| Compound | Space group | System | lab value | Method | Calculated band gap [eV] |
|---|---|---|---|---|---|
| Pb₄Zr₂Sb₂O₁₃ | Imm2 | under uniaxial strain of -2.4% in the [100] direction | - | DFT-PBEsol | 1.48 |
| PbHgSeTe | Pmm2 | - | - | WC | 0.00 |
| WMoSe₄ (tungsten molybdenum selenide) | P-6m2 | - | Mo0.5W0.5Se2 (monolayer, P63/mmc): optical gap = 1.65 eV (monolayer, 12 K, photoluminescence) | DFT (LDA) | 0.73 |
| InAlAs2 | F-43m | on the lattice of InAlP2 | - | DFT-PBE | 1.01 |
| cubic perovskite LAO | - | under uniaxial strain of -3% in the [111] direction | unstrained LaAlO3 (amorphous): band gap = 5.6 eV | GW (G0W0 from PBE) | 4.57 |
| RhAl3Cu2 | P4mm | at 1.5 GPa | - | SCAN | 0.00 |
| ferroelectric orthorhombic hafnia | - | under uniaxial strain of +0.8% in the [100] direction | unstrained HfO2 (amorphous): band gap = 5.7 eV (electron energy loss spectroscopy) | HSE06@PBE | 6.28 |
| BaCd₂S₃ (barium cadmium sulfide) | Cmmm | under an applied pressure of 4 GPa | - | DFT-PBE | 0.00 |
| Cs₂Pb₂Br₃I₃ | Cmmm | - | Cs2Pb2Br3I3 (alloy, Pnma): band gap = 2.17 eV (film, 295 K, optical absorption) | PBE0@PBE | 2.48 |
| Ti₂Ta₃C₅ (titanium tantalum carbide) | C2/m | - | - | revTPSS | 0.00 |
| alpha-tin monoxide | P4/nmm | biaxial ε∥ = +1.5%, (001) plane | unstrained SnO (P4/nmm): band gap = 0.7 eV | PBE+D3(BJ) | 0.21 |
| Cd₂AsPTe₆ | P31m | - | - | DFT (LDA) | 0.00 |